formula	symmetry	case	theory	theoretical band gap [eV]	experiment
monoclinic C12H8AgN5O3	C2, monoclinic	-	HISS	3.82	-
orthorhombic ZrCrSb	Pnma, orthorhombic	-	HISS	0.00	-
monoclinic NiSi2P3	Cc, monoclinic	-	LDA	0.00	-
cubic Y2Se3	Ia-3, cubic	-	r²SCAN	2.21	-
monoclinic Li2Ga2SiS6	Cc, monoclinic	cell parameters taken from Li2In2SiS6	RS-DDH	4.12	-
AuIn2	Fm-3m	-1.5% uniaxial strain along [111]	HSE06	0.00	unstrained AuIn2 (Fm-3m): band gap 0 eV (a metal, no gap)
Ta3W3Ti2	Immm	at 16 GPa	HSE06	0.00	-
Al4CO4	Cmc21	-	r²SCANh	5.06	-
CdZn4Se5	I-4m2	-	MS2	1.37	Cd0.2Zn0.8Se (alloy, zincblende, F-43m): band gap 2.37 eV (film, 300 K, spectroscopic ellipsometry)
tetragonal Sb2CrO2S3	I4/mmm, tetragonal	ferromagnetic (001) sheets with alternating magnetization	HSE06	0.00	-
orthorhombic In2Te3	Fdd2, orthorhombic	-	HSE06	0.00	In2Te3 (F-43m): band gap 1.2 eV
KNaNb2O6	Cm	-	WC	1.85	-